DFT results

1. cubic double perovskite OsCaBa₂O₆: r²SCAN bulk modulus 125 GPa
2. Ge₄SeS₃ (P1̄, No. 2): r2SCAN+D4 bulk modulus 27 GPa
3. BiCaSe₂Br (C2/m, No. 12): r²SCAN bulk modulus 26 GPa
4. MoTa₇ (P4/mmm, No. 123): r2SCAN+rVV10 bulk modulus 214 GPa
5. HfTl₂SeS₂ (P2₁/m, No. 11): r2SCAN+rVV10 bulk modulus 37 GPa
6. InCo₂Nd₂ (P4/mbm, No. 127): r²SCAN bulk modulus 64 GPa
7. ZrPbO₄ (P2/c, No. 13): r2SCAN+rVV10 bulk modulus 146 GPa
8. BaZn2Si2O7 (Cmcm): r²SCAN bulk modulus 97 GPa
9. ZnDyCsTe₃ (Cmcm, No. 63): r²SCAN bulk modulus 21 GPa
10. Al₂MgSiN₄ (Pmn2₁, No. 31): r2SCAN+rVV10 bulk modulus 201 GPa
11. TaSi₂ (I4/mmm, No. 139): r²SCAN bulk modulus 192 GPa; vs experiment: TaSi2 (P6422): bulk modulus = 192.5 GPa (295 K, resonant ultrasound spectroscopy)
12. TlKGeSe₃ (C2/m, No. 12): r2SCAN+rVV10 bulk modulus 20 GPa
13. Tm3InC (Pm-3m): r²SCAN bulk modulus 92 GPa
14. Na₂RbAsO₄ (I4̄2m, No. 121): r²SCAN bulk modulus 47 GPa
15. Mg₁₀BaLi₂ (Fmmm, No. 69): r²SCAN bulk modulus 30 GPa
16. CdCu₂GeTeS₃ (Cm, No. 8): r2SCAN+rVV10 bulk modulus 72 GPa
17. In2Ga4O9 (C2/m): r²SCAN bulk modulus 162 GPa
18. SrSi2 (P4332): r²SCAN bulk modulus 64 GPa; vs experiment: bulk modulus = 50.3 GPa (SrSi2 type)
19. antifluorite K₂S: r²SCAN bulk modulus 20 GPa
20. Ag2CdSnTe4 (I-42m): r2SCAN+rVV10 bulk modulus 44 GPa
21. Y8As3S4 (C2/m): r²SCAN bulk modulus 84 GPa
22. Cs2NaTmCl6 (Fm-3m): r²SCAN bulk modulus 22 GPa
23. Y6CdTl5 (Cmmm): r²SCAN bulk modulus 62 GPa
24. NbBa₅N₅ (Pbcm, No. 57): r²SCAN bulk modulus 66 GPa
25. WTa (Cmmm, No. 65): r2SCAN+rVV10 bulk modulus 261 GPa
26. Pb₃InZr₅ (P6₃/mcm, No. 193): r²SCAN bulk modulus 104 GPa
27. GaIn₃P₄ (P4̄3m, No. 215): r²SCAN bulk modulus 72 GPa
28. B20 RhSi (P213): GGA-PBEsol bulk modulus 248 GPa
29. AuCrTe2 (R3m): r²SCAN bulk modulus 62 GPa
30. CaO (P6₃/mmc, No. 194): r2SCAN+rVV10 bulk modulus 96 GPa; vs experiment: CaO (lime, Fm-3m): bulk modulus = 114.7 GPa (298 K, adiabatic, from single-crystal constants)
31. Fe5Ga2Si (I4/mmm): r²SCAN bulk modulus 155 GPa
32. ilmenite-type NbNaO₃ (R3̄, No. 148): GGA-PBEsol bulk modulus 82 GPa; vs experiment: NbNaO3 (Pbcm): bulk modulus = 157.5 GPa (298 K)